Compound  Symmetry  System  lab value  Functional  Remark  Result
orthorhombic Si2GeSn  Pmm2  +4.5% shear strain between [100] and [001]  -  GFN1-xTB (tight binding)  -  energy relative to the unstrained cell 4.946 meV/atom; shear stress 1.443 GPa
cubic SnSi3C4  P-43m  -1.2% uniaxial strain along [111]  -  GFN1-xTB (tight binding)  -  volume 11.6 Å³/atom
orthorhombic SnGeSi2O8  Cmm2  +3.6% uniaxial strain along [100]  -  rigid-ion Morse (force field)  -  energy relative to the unstrained cell 13.18 meV/atom; uniaxial stress, positive in tension 11.86 GPa
cubic CdZnGa4O8  F-43m  at 5 GPa  -  PBEsol  without LO-TO splitting  top optical phonon 764 cm-1
monoclinic ZrTi2PdSi4  Pm  -  -  PET-OMat-S (machine-learned potential)  -  volume 15.7 Å³/atom
tetragonal LiNbO3  P4mm  -  LiNbO3 (R-3): highest zone-centre phonon = 738 cm⁻¹ (powder, Raman scattering)  PET-MAD-S 1.6 (machine-learned potential)  without LO-TO splitting  top optical phonon 782 cm-1
tetragonal CaPbSn2O6  P4mm  on the lattice of CaPbTi2O6  -  PBEsol  doubtful  hole mass (harmonic mean over directions) 0.962 m_e
SnGe  R-3m  +0.75% uniaxial strain along [11-20]  -  PET-MAD-S 1.6 (machine-learned potential)  -  volume 29.1 Å³/atom
orthorhombic Ga3AlP4  Amm2  +1% biaxial strain in the (001) plane  -  PET-OMAD-S (machine-learned potential)  -  volume 20.4 Å³/atom
rhombohedral GaAlN2  R3m  -0.75% uniaxial strain along [11-20]  Al0.5Ga0.5N (alloy, P63mc): electronic permittivity = 4.4 (film, in the basal plane, infrared ellipsometry)  PBEsol  -  lowest optical phonon at the zone centre (negative if imaginary) 173.8 cm⁻¹; mean electronic relative permittivity 5.170
rhombohedral PtNi3Al4  R3  -0.5% uniaxial strain along [0001]  -  PBEsol  -  energy relative to the unstrained cell 0.198 meV/atom; uniaxial stress, positive in tension -0.978 GPa
orthorhombic La2TiFeO6  Amm2  -  -  PBE  doubtful  mean electron mass 5.51 m_e